Formula & Space group & System & Theory & Remark & Result & expt. \\
\hline
CsHgBrI2 & P21/m & - & DFT-r2SCAN & - & lattice constant a 8.302 Å; lattice constant b 6.912 Å; lattice constant c 8.552 Å; density 4.708 g/cm³; mean distance to the nearest neighbour 2.878 Å; β of the conventional cell 106.5 ° & - \\
Sr2KO6I & R-3 & - & SevenNet-l3i5 (machine-learned potential) & - & lowest optical phonon at the zone centre (negative if imaginary) 98.83 cm⁻¹ & - \\
CoGaS & Pmn21 & - & DFT-PBEsol & - & elastic Debye temperature 459.1 K & - \\
SnSiS4 & I-4 & - & DFT-PBEsol & - & volume 24.6 Å³/atom & - \\
Ag2Sr2SiGe & P4mm & - & HISS & - & density of states within about 0.2 eV of the Fermi level 0.504 states/eV per atom & - \\
InCuPd2 & I4/mmm & - & DFT-PBEsol & without LO-TO splitting & highest zone-center phonon frequency 208 cm-1 & - \\
indium(II) oxide & I4/mmm & - & M06-HF & - & computed band gap 7.73 eV & - \\
Al2GaYN4 & Pmm2 & +3.6% strain along the [010] axis, no transverse cell relaxation & DD-r2SCANH & - & computed band gap 3.70 eV & - \\
ZnMgO2 & C2/m & - & mBJ & - & computed smallest direct gap 4.274 eV & ZnMgO2 (alloy, P63mc): band gap = 4.5 eV (film) \\
TlK2AsCl6 & R3 & -0.8% isotropic strain within the (11-20) plane & DFT-HSE06 & without LO-TO splitting & highest zone-center phonon frequency 260 cm-1 & - \\
CdTi4SnC2 & P-6m2 & - & r2SCAN+rVV10 & - & computed band gap 0.00 eV & - \\
AuSc2Ga & Fm-3m & - & r2SCAN+SOC & - & density of states within about 0.2 eV of the Fermi level 0.615 states/eV per atom & - \\
InK2CsCl6 & R3 & +2% (0001) biaxial strain, out-of-plane dimension fixed & DFT (LDA) & - & energy relative to the unstrained cell 3.934 meV/atom; mean in-plane stress, positive in tension 0.977 GPa & - \\
CuSiPS & R3m & - & DFT-PBEsol & - & formation energy -0.37 eV/atom & - \\
Sn2Ge2STe3 & R3m & - & DFT-PBEsol & doubtful: the gap is so narrow that the bands may be inverted & mean electron effective mass 0.16 m_e & - \\
Hf2Ge & I4/mcm & -0.5% uniaxial strain parallel to [110] & DFT-PBEsol & without LO-TO splitting & highest zone-center phonon frequency 259 cm-1 & - \\
Pd4Se & P-421c & +1.2% uniaxial strain parallel to [001] & PET-OMAD-S (machine-learned potential) & - & volume 15.4 Å³/atom & - \\
InAlLa2Mg4O2 & I4/mmm & - & vdW-DF-C09 & - & formation energy -1.18 eV/atom & - \\
In4BNP4 & R3m & on the lattice of Ga4BNP4 & DFT-r2SCAN & - & lowest optical phonon at the zone centre (negative if imaginary) -54.64 cm⁻¹ & - \\
HfZrO4 & Pc & - & DFT-HSE06 & - & volume 11.6 Å³/atom & - \\
In4P3As & P3m1 & - & PBEsol+D3 & without LO-TO splitting & highest zone-center phonon frequency 337 cm-1 & - \\
Al3CuTi4 & P4/mmm & - & DFT-HSE06 & - & computed band gap 0.00 eV & - \\
TiSi3C4 & Pmm2 & +1% isotropic strain within the (001) plane & r2SCAN+D3(BJ)-ATM & - & volume 11.1 Å³/atom & - \\
Mo2W4C3Si3 & P3m1 & - & TM & - & volume 12.4 Å³/atom & - \\